Simulation summary

PBEsol gives face-centered cubic Nb a density of 8.516 g/cc, a mean nearest-neighbor separation of 2.948 Å, an a of 4.169 Å and an average distance from the Nb site to its 12 nearest neighbors of 2.948 Å. Measurements on Nb (phase not stated) find a density of 8600 kg/m³ (100 K).
PBEsol predicts that ilmenite-type NbLiO₃ (space group R3̄, rhombohedral) (biaxially strained by -2.4% in the (0001) plane) has a volume per atom of 11 Å^3/atom. When unstrained NbLiO3 (R-3) is measured, the volume is 11.26 Å³/atom (diffraction).